DFT results

r2SCAN run on cassiterite (SnO₂) finished: volume = 12.1 Å³/atom [expt.: volume 11.92 Å³/atom (diffraction)]
PET-OMat-S (machine-learned potential) run on Zr₂HfN₃ (101̄0) (space group P3̄m1), slab thickness = 5.5 Å finished: surface energy = 2.35 J/m2
SevenNet-0 (machine-learned potential) run on CuPt-type AgPt (112̄0), slab thickness = 5.6 Å finished: surface energy = 1.50 J/m2
HSE06@PBE run on low quartz (SiO₂), (0001)-oriented surface, slab thickness = 10.9 Å finished: ionization potential = 9.72 eV [expt.: SiO2 (amorphous): ionisation energy 9.4 eV]
r2SCAN run on Fe₂BaS₃ (110) (space group Cmcm), slab thickness = 6.8 Å (remark: doubtful) finished: density of states within about 0.2 eV of the Fermi level = 0.571 states/eV per atom
PBEsol run on Sr₂K₅Sb₃ (space group I4/mmm) finished: electron effective mass = 0.16 m_e
r2SCAN run on GeSSe (space group P2/m), two-dimensional crystal, 3-layer finished: ionization potential = 5.94 eV
PBE run on CdCaGeP₂ (112̄0) (space group P6₃mc), slab thickness = 4.0 Å finished: calculated band gap = 0.58 eV
LDA run on pyrite-type CdS₂, Sb incorporated on the S sublattice, 1/16 substitution (remark: doubtful: it includes the strain energy of another functional's geometry) finished: substitution energy = 1.46 eV
PBE run on tetragonal BaTiO3 (space group P4mm) finished: lattice constant a = 3.996 Å, lattice constant c = 4.227 Å, density = 5.735 g/cm³, mean distance to the nearest neighbour = 2.093 Å, mean distance from Ba to its 4 nearest neighbours = 2.819 Å [expt.: a = 3.99, c = 4.03 Å (tetragonal perovskite), density 6.02 g/cm³ (tetragonal, calculated from crystal structure)]
revPBE+D3(BJ) run on SrSiN₂ (space group Cmce) finished: hole mass (harmonic mean over directions) = 0.894 m_e
LDA run on MoHfSe₃Te (space group P3m1), Ta incorporated on the Mo sublattice, 1/4 substitution finished: density of states within about 0.4 eV of the Fermi level = 0.525 states/eV per atom